First-principles data

| Formula | Symmetry | System | Method | Remark | Result | lab value |
|---|---|---|---|---|---|---|
| Ru2TaTi(110) | P4/mmm | 4.4 Å film | DFT (PBE) | - | work function φ 4.30 eV | - |
| ZnAuTi3Hf | Cm | - | optB88-vdW | doubtful: it includes the strain energy of another functional's geometry | ΔE_mix vs. C2/m Hf4AuZn and C2/m Ti4AuZn 18.13 meV atom⁻¹ | - |
| zinc monoxide | - | - | SevenNet-l3i5+D3(BJ) (machine-learned potential) | - | volume 12.2 A^3/atom | volume = 11.90 Å³/atom (293 K, diffraction) |
| 2H-stannic sulfide | - | ultrathin sheet, 1 layer | DFT-LDA | - | directionally averaged hole effective mass (harmonic mean) 0.455 m_0 | - |
| Al2InScN4 | Imma | - | DFT (PBEsol) | - | ΔEf -1.07 eV/atom | - |
| MnCo2 | P-3m1 | (0001) surface, 11.8 Å film | DFT-LDA | doubtful | mean density of states in a window of roughly ±0.2 eV centred on EF 1.579 states/eV per atom | - |
| PdNiSi2 | Pmc21 | (010) surface, 5.9 Å film | DFT (PBE) | - | mean nearest-neighbor separation 2.354 Å; height difference between the highest and lowest nuclei in the film 4.804 Å; minimum interatomic distance 2.320 Å | - |
| Na3Y3Se2S4 | P-1 | - | DFT (PBEsol) | - | volume 23.0 A^3/atom | - |
| AlPd4RuI2 | I4/mmm | ultrathin sheet, 2 layers | PBE+D3(BJ) | - | cleavage energy Ecl 0.50 J/m2 | - |
| rock salt sodium bromide(110) | Fm-3m | 8.5 Å film | hybrid DFT (HSE06) | - | electron affinity 2.13 eV | NaBr (Fm-3m): electron affinity = 0.4 eV (experimental parameter quoted from the review by Poole et al.) |
| Ba3SrNb2O9 | P-3m1 | - | DFT (r2SCAN) | - | volume 15.7 A^3/atom | Ba3SrNb2O9 (P63/mmc): volume = 16.33 Å³/atom (diffraction) |
| SrMg2N2 | P-3m1 | (11-20) surface, 7.3 Å film | DFT (PBE) | - | specific surface energy 1.29 J/m2 | - |
| Nb5C2N3 | P-6m2 | titanium substituting for niobium (next to 3 C and 3 N), 20% Ti | DFT-LDA | - | mean density of states in a window of roughly ±0.4 eV centred on EF 0.482 states/eV per atom; total spin magnetic moment of the cell 0.006 Bohr magnetons; maximum spin magnetic moment on a single atom 0.003 Bohr magnetons | - |
| PdPtSe4(010) | P21/c | 5.9 Å film | HSE06@PBE | - | computed band gap 1.64 eV | - |
| monoclinic InSe | C2/m | - | MACE-MPA-0+D3(BJ) (machine-learned potential) | - | volume 26.4 A^3/atom | - |
| BiNb2TaO10 | Amm2 | tin substituting for niobium (site 1 of 2), 1 in 4 | hybrid DFT (HSE06) | - | computed ε(lowest unoccupied) − ε(highest occupied) 0.632 eV; total spin magnetic moment of the cell 1 Bohr magnetons; maximum spin magnetic moment on a single atom 0.230 Bohr magnetons | - |
| Sn4SSe7 | P3m1 | arsenic substituting for selenium (site 5 of 7), 1 in 21 | r2SCAN+rVV10 | doubtful | total spin magnetic moment of the cell 0.241 Bohr magnetons; maximum spin magnetic moment on a single atom 0.055 Bohr magnetons | - |
| nickel trialuminide(010) | C2/m | 8.3 Å film | DFT (PBEsol) | - | mean density of states in a window of roughly ±0.2 eV centred on EF 0.412 states/eV per atom | - |
| InGaSb2 | Cm | - | DFT (PBEsol) | - | volume 24.8 A^3/atom | - |
| ScSbSe2Te | R3m | ultrathin sheet, 1 layer | DFT-LDA | - | ΔEf -0.78 eV/atom | - |
| InAl2N3 | R3 | - | PET-OMAD-S+D3(BJ) (machine-learned potential) | - | volume 11.8 A^3/atom | - |
| SnCu4N4 | P-43m | - | PET-OMat-S (machine-learned potential) | - | ΔEf 0.70 eV/atom | - |
| fluorite-type cobalt disilicide | Fm-3m | platinum substituting for cobalt, 1 in 8 | DFT (PBE) | - | length of lattice vector a 5.412 Å; mean dopant–neighbour distance over the 8 closest atoms 2.475 Å; ΔV_atom/V_atom 2.992 % | - |
| AlGa2P3(010) | Imm2 | 11.7 Å film | PET-MAD-S 1.6 (machine-learned potential) | - | specific surface energy 0.85 J/m2 | - |
| tricobalt boride(001) | Pnma | 10.9 Å film | r2SCAN+rVV10 | - | net magnetization 1.08 μ_B/atom | - |
| Hg2Cd2SeTe3(11-20) | R3m | 6.9 Å film | r2SCAN+D3(BJ) | doubtful: it includes the strain energy of another functional's geometry | specific surface energy 0.33 J/m2 | - |
| GaIn5Se4S2 | Cm | ultrathin sheet, 1 layer | PBEsol+D3(BJ) | - | electron affinity 4.50 eV | - |
| B20 manganese silicide | - | - | DFT (PBE) | - | mean density of states in a window of roughly ±0.2 eV centred on EF 0.610 states/eV per atom; spin polarisation in the vicinity of the Fermi level -54.07 %; maximum spin magnetic moment on a single atom 1.039 Bohr magnetons | ordered moment = 0.4 μB (B20, for Mn, approximate, low-temperature helical phase) |
| anatase-type ZrO2 | I41/amd | (001) surface, 16.2 Å film | DFT (PBE) | - | mean nearest-neighbor separation 2.078 Å; height difference between the highest and lowest nuclei in the film 14.42 Å; minimum interatomic distance 2.072 Å | - |
| Zn3STe2(010) | Cm | 12.6 Å film | DFT (PBEsol) | - | IP 5.28 eV | - |
| GaAlAs2 | P1 | neutral Al vacancy (site 3 of 3), 24-atom cell, from the pure elements | DFT (PBE) | - | formation energy 3.60 eV | - |
| Ru3Mo(0001) | P63/mmc | 12.9 Å film | MACE-MPA-0 (machine-learned potential) | - | specific surface energy 2.49 J/m2 | - |